{"formula": "ordered Cd0.25Zn0.75O", "sg": "Cm", "case": "under uniaxial strain of -1% in the [100] direction", "xc": "DFT-PBE", "maximum first-shell bond length around zinc [Å]": 2.064, "⟨ε_⊥⟩ [%]": 0.364}
{"formula": "Na2CaOF2", "sg": "P4/mmm", "case": "ε_biax = +1% in the (001) plane, all other strains zero", "xc": "PET-OMat-S+D3(BJ) (machine-learned potential)", "elastic strain energy [meV per atom]": 1.106, "mean biaxial stress (tension positive) [GPa]": 1.057}
{"formula": "TaNb2B2", "sg": "P4/mbm", "xc": "DFT-PBE", "cell volume per atom [Å^3/atom]": 12.7}
{"formula": "CaMgCd2Cl8", "sg": "P2/m", "xc": "optB88-vdW", "cell volume per atom [Å^3/atom]": 25.0}
{"formula": "In2Al8P5Sb5", "sg": "Cm", "case": "under uniaxial strain of +4.5% in the [010] direction", "xc": "DFT-PBE", "calculated E_gap [eV]": 0.63}
{"formula": "Sr2AgInO4", "sg": "P4/mmm", "xc": "DFT-PBEsol", "remark": "doubtful: it includes the strain energy of another functional's geometry", "formation energy per atom [eV/atom]": -1.85}
{"formula": "TaCo2Sn", "sg": "Fm-3m", "xc": "DFT-PBEsol", "remark": "without LO-TO splitting", "highest Γ-point phonon frequency [cm⁻¹]": 202}
{"formula": "GaAlNSb", "sg": "R3m", "xc": "rev-vdW-DF2", "density of states within about 0.2 eV of the Fermi energy [states/eV per atom]": 0.211, "average electron speed at the Fermi level [10⁵ m/s]": 10.44}
{"formula": "NiAs-type PtSn", "case": "under uniaxial strain of -2% in the [11-20] direction", "xc": "optB88-vdW", "density of states within about 0.2 eV of the Fermi energy [states/eV per atom]": 0.410, "average electron speed at the Fermi level [10⁵ m/s]": 8.929, "elastic strain energy [meV per atom]": 2.512, "uniaxial normal stress (compression negative) [GPa]": -1.800}
{"formula": "Al2SiO5", "sg": "Cmcm", "xc": "DFT-r2SCAN", "remark": "doubtful: it includes the strain energy of another functional's geometry", "formation energy per atom [eV/atom]": -3.14, "measured": "Al2SiO5 (sillimanite, Pnma): formation enthalpy -2587.8 kJ/mol (298 K)"}
{"formula": "bismuth(III) oxybromide", "sg": "Pnma", "xc": "DFT-r2SCAN", "maximum first-shell bond length around bismuth [Å]": 2.253}
{"formula": "MnVP2", "sg": "P-3m1", "xc": "DFT-PBEsol", "net magnetic moment μ [Bohr magnetons per atom]": 0.31}
{"formula": "In4GaP2Sb3", "sg": "R3m", "case": "under uniaxial strain of +0.8% in the [0001] direction", "xc": "PET-OMat-S (machine-learned potential)", "cell volume per atom [Å^3/atom]": 31.1}
{"formula": "VSn2NbTe8", "sg": "P2/m", "xc": "PET-OMat-S (machine-learned potential)", "remark": "doubtful: it includes the strain energy of another functional's geometry", "formation energy per atom [eV/atom]": -0.17}
{"formula": "LiNaO", "sg": "P4/nmm", "case": "ε_biax = -2.4% in the (001) plane, all other strains zero", "xc": "GW (G0W0@LDA)", "calculated direct band gap [eV]": 6.371}
{"formula": "Ti3VSi8", "sg": "Amm2", "case": "-2.4% biaxial strain in the (001) plane", "xc": "DFT-r2SCAN", "cell volume per atom [Å^3/atom]": 13.4}
{"formula": "HgZn3Se2Te2", "sg": "Pm", "xc": "MACE-MPA-0 (machine-learned potential)", "lowest q = 0 optical phonon frequency ν_opt (minus sign if imaginary) [cm⁻¹]": 31.42}
{"formula": "Ni2Cu2N", "sg": "P4/mmm", "case": "under uniaxial strain of -0.8% in the [110] direction", "xc": "DFT-PBEsol", "⟨ε_⊥⟩ [%]": 0.290}
{"formula": "TiTa", "sg": "R-3m", "xc": "EAM (force field)", "E − E(P-6m2) [meV per atom]": 2.87}
{"formula": "HfTa4C2N3", "sg": "R3m", "case": "at 8 GPa", "xc": "DFT-PBEsol", "unit-cell edge length a [Å]": 3.106, "lattice parameter c [Å]": 38.23, "crystal density [g cm⁻³]": 15.10, "average nearest-neighbor distance ⟨d_NN⟩ [Å]": 2.180, "average Ta-site bond length (6 nearest neighbors) [Å]": 2.192}
{"formula": "GaAl5As6", "sg": "P3m1", "xc": "PET-OMAD-S (machine-learned potential)", "cell volume per atom [Å^3/atom]": 22.9}
{"formula": "platinum disulphide", "sg": "P-3m1", "case": "(0001) in-plane biaxial strain of -1%", "xc": "PET-MAD-S 1.6+D3(BJ) (machine-learned potential)", "remark": "doubtful: it relaxed to a cell whose proportions differ from the given one's by over 8%", "elastic strain energy [meV per atom]": 2.188, "mean biaxial stress (tension positive) [GPa]": -1.861}
{"formula": "3C-carborundum", "xc": "rev-vdW-DF2", "cell volume per atom [Å^3/atom]": 10.4, "measured": "volume 10.35 Å³/atom (diffraction)"}
{"formula": "ordered GaTe0.25Se0.75", "sg": "P3m1", "case": "at p = 4 GPa", "xc": "DFT-PBE", "electron effective mass m* [m0]": 0.28}